- Zn₃S₂Se (space group Cc, no. 9), -2.4% [100] uniaxial strain: LDA computed minimum direct energy gap 1.772 eV
- Zn₆GaAl₃O₁₂ (space group Cm, no. 8), +2% [001] uniaxial strain: PBE+D4 computed minimum direct energy gap 1.421 eV
- CsK₂ScV₂O₈ (space group P-3m1, no. 164): HSE computed minimum direct energy gap 4.668 eV
- Sn₂SbVO₆ (space group Amm2, no. 38): HSE computed minimum direct energy gap 2.210 eV
- Cd₃Se₃O₁₀ (space group P2₁, no. 4): PBE0@PBE computed minimum direct energy gap 5.720 eV [lab value: band gap = 4.39 eV (298 K, UV-vis diffuse reflectance)]
- GaScS3, sheet: LDA computed minimum direct energy gap 1.229 eV
- aluminium tantalate (AlTaO₄) (space group P2/c, no. 13): WC computed minimum direct energy gap 3.803 eV
- tetragonal germanium oxide, -0.5% (001) biaxial strain: GW (G0W0@PBE) computed minimum direct energy gap 3.700 eV [lab value: unstrained GeO2 (rutile, P42/mnm): band gap = 4.68 eV (10 K, optical absorption)]
- MgAl₂HfO₆ (space group P-3m1, no. 164): HSE03 computed minimum direct energy gap 3.640 eV
- ordered Mg₀.₅Zn₀.₅O (space group Pmc2₁, no. 26): PBE0@PBE computed minimum direct energy gap 4.613 eV [lab value: Mg0.5Zn0.5O (alloy, P63mc): band gap = 4.5 eV (film)]
- γ-Ge3N4 (space group Fd-3m), at 6 GPa: PBE0@PBE computed minimum direct energy gap 4.218 eV
- TaVSe₅ (space group Pm, no. 6), biaxially strained by +2% in the (001) plane, cell otherwise fixed: HSE03 computed minimum direct energy gap 0.835 eV
- cubic aluminium phosphide, +2% (111) biaxial strain: GW (G0W0@PBE) computed minimum direct energy gap 3.643 eV [lab value: unstrained AlP (F-43m): smallest direct gap = 3.62 eV]
- Ba₂LaSbO₆ (space group R-3, no. 148), biaxially strained by +2% in the (0001) plane, cell otherwise fixed: GGA-PBE computed minimum direct energy gap 3.539 eV
- germanium monoselenide (GeSe), two-dimensional crystal, uniaxially strained by +4.8% along a shortest lattice vector, transverse dimensions unchanged: LDA computed minimum direct energy gap 1.139 eV
- PbZn₅STe₅ (space group P3m1, no. 156): TASK computed minimum direct energy gap 1.672 eV
- senarmontite (diantimony trioxide): r2SCAN+D3(BJ) computed minimum direct energy gap 3.643 eV [lab value: Sb2O3 (Pccn): optical gap = 3.32 eV (taking the transition as direct, at an unstated temperature, by diffuse reflectance, on a powder)]
- Ba₂ScNbO₆ (space group P4/mmm, no. 123), under 7.5 GPa: HSEsol computed minimum direct energy gap 1.883 eV
- SnTe, sheet, +1.5% uniaxial strain in its plane, at right angles to a shortest lattice vector, other dimensions held: HSE06@PBE (remark: doubtful: the k-points may have missed a band edge, or a crossing of bands) computed minimum direct energy gap 0.965 eV
- ordered Mo₀.₇₅W₀.₂₅S₂ (space group Imm2, no. 44): optB88-vdW computed minimum direct energy gap 1.515 eV
- CdZn₆O₇ (space group R3m, no. 160), in the MgZn₆O₇ lattice: rev-vdW-DF2 computed minimum direct energy gap 0.199 eV
- ordered In₀.₅Ga₀.₅S (space group R3m, no. 160), in the InGaSe₂ lattice: HSE06@PBE computed minimum direct energy gap 1.021 eV
- AuBiCl4 (space group C2/m): RPBE computed minimum direct energy gap 1.186 eV
- matlockite-type BaFI: HSE06@PBE computed minimum direct energy gap 5.004 eV
- Ti₂CO₂ (space group I-4m2, no. 119), under 3 GPa: HSE computed minimum direct energy gap 1.726 eV
- CdBiO2Cl, sheet: GLLB-SC computed minimum direct energy gap 5.312 eV
- cubic lead titanium oxide, initial space group: Pm-3m: GW (G0W0@PBE) computed minimum direct energy gap 2.844 eV
- Al₂NP (space group P-6m2, no. 187): HSE computed minimum direct energy gap 1.522 eV
- GaAl₂AsSb₂ (space group Imm2, no. 44), under 3 GPa: HSE06@PBE computed minimum direct energy gap 1.392 eV
- ZnAl2SiN4 (space group Pm): GGA-PBEsol computed minimum direct energy gap 2.415 eV
- BaHfN₂ (space group R3m, no. 160), -2.4% (0001) biaxial strain: HSE06@PBE computed minimum direct energy gap 3.206 eV [lab value: unstrained BaHfN2 (P4/nmm): smallest direct gap = 2.18 eV (298 K, diffuse reflectance)]
- BeCdZnS₃ (space group P3m1, no. 156): HSE06@PBE computed minimum direct energy gap 2.771 eV